Ag3CoC6P6 (P-31m) by LDA (remark: doubtful: it relaxed to a cell whose proportions differ from the given one's by over 8%) => elastic constant C44 -13.56 GPa
IrBaAsO6 (P312) by MACE-MPA-0+D3(BJ) (machine-learned potential) => elastic constant C44 35.95 GPa, Poisson's ratio (Hill average) 0.338, longitudinal speed of sound in a polycrystal 4.766 km/s, transverse speed of sound in a polycrystal 2.356 km/s, elastic Debye temperature 321.2 K
Sn2Pb5Si (P3m1) by PET-OMat-S (machine-learned potential) => elastic constant C44 9.61 GPa, Poisson's ratio (Hill average) 0.377, longitudinal speed of sound in a polycrystal 2.428 km/s, transverse speed of sound in a polycrystal 1.078 km/s, elastic Debye temperature 107.3 K
ordered In0.2Ga0.8As (R3m) by PET-MAD-S 1.6+D3(BJ) (machine-learned potential) => elastic constant C44 32.38 GPa, Poisson's ratio (Hill average) 0.255, Vickers hardness (empirical estimate) 5.558 GPa, longitudinal speed of sound in a polycrystal 4.543 km/s, transverse speed of sound in a polycrystal 2.607 km/s, elastic Debye temperature 300.8 K
Ga3Ni2Co (P4/mmm) by SevenNet-0 (machine-learned potential) => elastic constant C44 60.99 GPa, Poisson's ratio (Hill average) 0.411, longitudinal speed of sound in a polycrystal 4.752 km/s, transverse speed of sound in a polycrystal 1.843 km/s, elastic Debye temperature 270.2 K
AgIrSc2 (P4/mmm) by MACE-MPA-0 (machine-learned potential) => elastic constant C44 47.68 GPa, Poisson's ratio (Hill average) 0.333, longitudinal speed of sound in a polycrystal 4.242 km/s, transverse speed of sound in a polycrystal 2.121 km/s, elastic Debye temperature 269.9 K
BSi2As (I-42d) by PBEsol => elastic constant C44 102.7 GPa, Poisson's ratio (Hill average) 0.199, Vickers hardness (empirical estimate) 12.69 GPa, longitudinal speed of sound in a polycrystal 7.832 km/s, transverse speed of sound in a polycrystal 4.801 km/s, elastic Debye temperature 624.1 K
NaClF6 (R-3) by PET-MAD-S 1.6 (machine-learned potential) => elastic constant C44 13.00 GPa, Poisson's ratio (Hill average) 0.390, longitudinal speed of sound in a polycrystal 3.233 km/s, transverse speed of sound in a polycrystal 1.374 km/s, elastic Debye temperature 199.4 K
SrBaPH (P63mc) by PET-OMat-S+D3(BJ) (machine-learned potential) => elastic constant C44 19.89 GPa, Poisson's ratio (Hill average) 0.294, longitudinal speed of sound in a polycrystal 3.752 km/s, transverse speed of sound in a polycrystal 2.027 km/s, elastic Debye temperature 221.7 K
LuLaSbTe (R3m) by MACE-MPA-0 (machine-learned potential) => elastic constant C44 43.84 GPa, Poisson's ratio (Hill average) 0.289, longitudinal speed of sound in a polycrystal 3.494 km/s, transverse speed of sound in a polycrystal 1.903 km/s, elastic Debye temperature 200.9 K
BiSc4Sb3Te4 (I4mm) by PET-OMat-S (machine-learned potential) => elastic constant C44 16.48 GPa, Poisson's ratio (Hill average) 0.270, longitudinal speed of sound in a polycrystal 3.691 km/s, transverse speed of sound in a polycrystal 2.071 km/s, elastic Debye temperature 227.9 K
Hg7S6Se (R3m) by Stillinger-Weber (force field) => elastic constant C44 21.03 GPa, Poisson's ratio (Hill average) 0.342, longitudinal speed of sound in a polycrystal 3.528 km/s, transverse speed of sound in a polycrystal 1.730 km/s, elastic Debye temperature 196.5 K
RhPdSrGe2 (I-4m2) by PET-OMat-S (machine-learned potential) => elastic constant C44 46.45 GPa, Poisson's ratio (Hill average) 0.323, longitudinal speed of sound in a polycrystal 3.819 km/s, transverse speed of sound in a polycrystal 1.954 km/s, elastic Debye temperature 240.5 K
Mo2VTi2 (R-3m) by PET-MAD-S 1.6 (machine-learned potential) => elastic constant C44 36.16 GPa, Poisson's ratio (Hill average) 0.402, longitudinal speed of sound in a polycrystal 5.176 km/s, transverse speed of sound in a polycrystal 2.093 km/s, elastic Debye temperature 282.3 K
CaMgTe2 (P4/mmm) by PET-OMAD-S (machine-learned potential) => elastic constant C44 21.57 GPa, Poisson's ratio (Hill average) 0.248, longitudinal speed of sound in a polycrystal 4.283 km/s, transverse speed of sound in a polycrystal 2.479 km/s, elastic Debye temperature 267.9 K
SnCuSr (P4/nmm) by PET-OMat-S (machine-learned potential) => elastic constant C44 13.13 GPa, Poisson's ratio (Hill average) 0.303, longitudinal speed of sound in a polycrystal 3.462 km/s, transverse speed of sound in a polycrystal 1.839 km/s, elastic Debye temperature 205.5 K
CsGeSb (P3m1) by WC => elastic constant C44 20.48 GPa, Poisson's ratio (Hill average) 0.264, longitudinal speed of sound in a polycrystal 3.109 km/s, transverse speed of sound in a polycrystal 1.761 km/s, elastic Debye temperature 178.1 K
CuMgO2 (P4/mmm) by PBEsol => elastic constant C44 -7.17 GPa
Ni3In2Sn (P6/mmm) by SevenNet-0 (machine-learned potential) => elastic constant C44 22.93 GPa, Poisson's ratio (Hill average) 0.393, longitudinal speed of sound in a polycrystal 4.212 km/s, transverse speed of sound in a polycrystal 1.766 km/s, elastic Debye temperature 228.9 K
Cd2GeO4 (cadmium orthogermanate) (I-42m) by MACE-MPA-0 (machine-learned potential) => elastic constant C44 26.40 GPa, Poisson's ratio (Hill average) 0.363, longitudinal speed of sound in a polycrystal 4.124 km/s, transverse speed of sound in a polycrystal 1.910 km/s, elastic Debye temperature 249.0 K
Fr2CuF5 (P4/mmm) by HSE06 => elastic constant C44 13.27 GPa, largest spin moment on one atom 1.309 μB, Poisson's ratio (Hill average) 0.265, longitudinal speed of sound in a polycrystal 2.757 km/s, transverse speed of sound in a polycrystal 1.559 km/s, elastic Debye temperature 181.4 K
GaN (gallium(III) nitride) (Cmc21) by PBEsol => elastic constant C44 92.24 GPa, highest zone-centre vibration of the computed cell 677.9 cm⁻¹, Poisson's ratio (Hill average) 0.259, longitudinal speed of sound in a polycrystal 7.372 km/s, transverse speed of sound in a polycrystal 4.204 km/s, elastic Debye temperature 618.8 K; vs measured: GaN (P63mc): longitudinal speed of sound = 7.8 km/s (from the single-crystal elastic constants), transverse speed of sound = 4.444 km/s (single crystal, average of measured single-crystal elastic constants); GaN (wurtzite, P63mc): Poisson's ratio = 0.23, Debye temperature = 600 K
CuNi2Mo (P4/mmm) by PET-OMat-S (machine-learned potential) => elastic constant C44 125.7 GPa, Poisson's ratio (Hill average) 0.315, longitudinal speed of sound in a polycrystal 5.590 km/s, transverse speed of sound in a polycrystal 2.908 km/s, elastic Debye temperature 420.5 K
Sn2AgCa3 (P4/mmm) by SevenNet-l3i5 (machine-learned potential) => elastic constant C44 15.08 GPa, Poisson's ratio (Hill average) 0.369, longitudinal speed of sound in a polycrystal 3.304 km/s, transverse speed of sound in a polycrystal 1.503 km/s, elastic Debye temperature 166.7 K